According to DFT-r2SCAN, tetragonal NbSiP [P4/nmm] has a calculated band gap of 0.00 eV.
At the HSE06+D3 level, chalcopyrite copper gallium telluride shows a V/N of 26.2 Å³/atom.
At the DFT-r2SCAN level, monoclinic Sc<sub>7</sub>C<sub>5</sub> [C2/m] shows a density of 3.65 g/cc, a signed distance to the hull of all other phases (positive above) of 83 meV atom⁻¹, a crystal binding energy relative to isolated atoms of 6.07 eV per atom and a density of states at the Fermi level of 0.40 per eV per atom.
According to r²SCAN+rVV10, tetragonal LaInSe [P4/nmm] has a largest local moment of 0.13 μ_B, a net magnetization of 0.00 T and a magnitude of the spin polarization at the Fermi level of 0.00 %.
At the r²SCAN+rVV10 level, PbAlVO5 [P31] shows an average surface energy γ<sub>avg</sub> of the Wulff particle of 0.63 J/m^2 and a flatness of the Wulff polyhedron of 1.
According to a learned potential, on slabs that it relaxed and DFT didn't, orthorhombic LuAlO<sub>3</sub> (LuAP) [Pnma] has a Wulff-averaged surface energy from slabs optimized by a machine learning interatomic potential without DFT relaxation of 1.93 J/m^2, a Wulff area fraction of the main facet family from slabs relaxed with a machine-learning potential but not with DFT of 51 %, a flatness of the Wulff construction from slabs optimized with a machine-learned interatomic potential and not with DFT of 1.04, a Wulff shape elongation (MLIP-relaxed slabs, no DFT relaxation) of 1.04 and a sphericity Ψ of the Wulff construction from slabs optimized with a machine-learned interatomic potential and not with DFT of 0.94.
In experiments on ZrO2 (monoclinic, P21/c), the smallest direct gap is 5.3 eV (electron energy loss spectroscopy). At the DFT-HSE06 level, monoclinic ZrO<sub>2</sub> (zirconium dioxide) [P2<sub>1</sub>/m] shows a calculated smallest valence-to-conduction band separation at the same k-point of 5.71 eV.
According to DFT-HSE06, Ag2CdSiTe3Se [Cm] has a calculated smallest valence-to-conduction band separation at the same k-point of 1.14 eV and a calculated fundamental gap including spin–orbit effects of 0.99 eV.
At the DFT-HSE06 level, triclinic La<sub>4</sub>W<sub>5</sub>ReO<sub>24</sub> [P1] (remark: the magnetic order is undecided) shows a magnetization M of 0.03 μB per atom.
According to DFT-r2SCAN, Mn3Co3Ga2 [Pmmm] has a rigidity modulus of 58 GPa and an elastic modulus (E) of 146 GPa.
At the r²SCAN+U level, Ni15MnO16 [P-1] shows a rigidity modulus of 105 GPa and an elastic modulus (E) of 269 GPa.
At the r²SCAN+rVV10 level, the (10-17) facet of rhombohedral NaBiTeS [R3m] shows an E<sub>surf</sub> of 0.45 J/m^2.